Computed values

Calculations on Na2CdTe2 (space group P3m1) with PET-OMAD-S (machine-learned potential) (remark: without LO-TO splitting) yield a highest phonon wavenumber at q = 0 (without LO–TO splitting) of 210 1/cm.
Calculations on NaMg2AlS4 (space group I-42m) with PET-OMat-S (machine-learned potential) (remark: without LO-TO splitting) yield a highest phonon wavenumber at q = 0 (without LO–TO splitting) of 420 1/cm.
Calculations on MgCuP (space group P4/nmm) with DFT (PBEsol) (remark: without LO-TO splitting) yield a highest phonon wavenumber at q = 0 (without LO–TO splitting) of 344 1/cm.
With MACE-MPA-0 (machine-learned potential), we obtain for Sc2FeRuIn2 (space group Amm2) (+3.6% [100] uniaxial strain, lateral dimensions fixed) (remark: without LO-TO splitting) a highest phonon wavenumber at q = 0 (without LO–TO splitting) of 225 1/cm.
Calculations on wurtzite manganese monotelluride (space group P63mc) with DFT (PBEsol) (remark: not the ground state; without LO-TO splitting) yield a highest phonon wavenumber at q = 0 (without LO–TO splitting) of 186 1/cm. In the lab, MnTe (F-43m) shows a highest zone-centre phonon of 190 cm⁻¹ (film, 17 K, Raman scattering).
Calculations on K2InH5 (space group P4/mmm) with PBEsol+D3(BJ) (remark: without LO-TO splitting) yield a highest phonon wavenumber at q = 0 (without LO–TO splitting) of 1497 1/cm.
Calculations on Ta2Ti2CN (space group P-3m1) with DFT (PBEsol) (remark: without LO-TO splitting) yield a highest phonon wavenumber at q = 0 (without LO–TO splitting) of 683 1/cm.
With DFT (PBEsol), we obtain for CaMgSi3 (space group Pmn21) (remark: without LO-TO splitting) a highest phonon wavenumber at q = 0 (without LO–TO splitting) of 440 1/cm.
Calculations on ordered Rb0.5K0.5F (space group Fm-3m) with PET-MAD-S 1.6 (machine-learned potential) (remark: without LO-TO splitting) yield a highest phonon wavenumber at q = 0 (without LO–TO splitting) of 198 1/cm.
Calculations on Rb2CdF2Cl2 (space group I4/mmm) (at 3 GPa) with vdW-DF3-opt2 (remark: without LO-TO splitting) yield a highest phonon wavenumber at q = 0 (without LO–TO splitting) of 379 1/cm.
With DFT (PBEsol), we obtain for Sc3Al2N5 (space group R-3m) (+1% biaxial strain in the (0001) plane) (remark: without LO-TO splitting) a highest phonon wavenumber at q = 0 (without LO–TO splitting) of 719 1/cm.
With SevenNet-l3i5 (machine-learned potential), we obtain for ordered Mg0.75Hg0.25S (space group Cmmm) (shear strain of +3.6% between the [100] and [010] directions) (remark: without LO-TO splitting) a highest phonon wavenumber at q = 0 (without LO–TO splitting) of 274 1/cm.
With MACE-MPA-0+D3(BJ) (machine-learned potential), we obtain for InSbSeTe2 (space group C2/m) (uniaxial [010] strain of +1%) (remark: without LO-TO splitting) a highest phonon wavenumber at q = 0 (without LO–TO splitting) of 168 1/cm.
Calculations on ordered Zr0.5Ti0.5Te2 (space group C2/m) (+2.4% [100] uniaxial strain, lateral dimensions fixed) with r2SCAN+D3(BJ) (remark: without LO-TO splitting) yield a highest phonon wavenumber at q = 0 (without LO–TO splitting) of 242 1/cm.
Calculations on LiYAuGa (space group F-43m) with HSE06 hybrid DFT (remark: without LO-TO splitting) yield a highest phonon wavenumber at q = 0 (without LO–TO splitting) of 292 1/cm.
Calculations on GaAl5N6 (space group P3m1) with DFT (PBEsol) (remark: without LO-TO splitting) yield a highest phonon wavenumber at q = 0 (without LO–TO splitting) of 850 1/cm.
With r2SCAN meta-GGA, we obtain for ordered LaTa0.5Nb1.5Ru2 (space group C222) (remark: without LO-TO splitting) a highest phonon wavenumber at q = 0 (without LO–TO splitting) of 254 1/cm.
Calculations on Ag2CdSiSTe3 (space group Cm) with PET-OMAD-S (machine-learned potential) (remark: without LO-TO splitting) yield a highest phonon wavenumber at q = 0 (without LO–TO splitting) of 447 1/cm.
Calculations on Pt3IrSi2 (space group P-4m2) with HSE12s (remark: without LO-TO splitting) yield a highest phonon wavenumber at q = 0 (without LO–TO splitting) of 440 1/cm.
With DFT (PBEsol), we obtain for ordered CdS0.75Se0.25 (space group Pmm2) (remark: without LO-TO splitting) a highest phonon wavenumber at q = 0 (without LO–TO splitting) of 287 1/cm.
Calculations on LaYO4 (space group Cm) with PET-OMat-S+D3(BJ) (machine-learned potential) (remark: without LO-TO splitting) yield a highest phonon wavenumber at q = 0 (without LO–TO splitting) of 814 1/cm.
With DFT (PBEsol), we obtain for ordered Al0.8Ga0.2P0.2As0.8 (space group R3m) (remark: without LO-TO splitting) a highest phonon wavenumber at q = 0 (without LO–TO splitting) of 404 1/cm.
Calculations on Ag2HgSnS3Se (space group Cm) (uniaxial [010] strain of -1%) with r2SCAN meta-GGA (remark: without LO-TO splitting) yield a highest phonon wavenumber at q = 0 (without LO–TO splitting) of 332 1/cm.
With DFT (PBEsol), we obtain for WSiC2 (space group Pmn21) (remark: without LO-TO splitting) a highest phonon wavenumber at q = 0 (without LO–TO splitting) of 821 1/cm.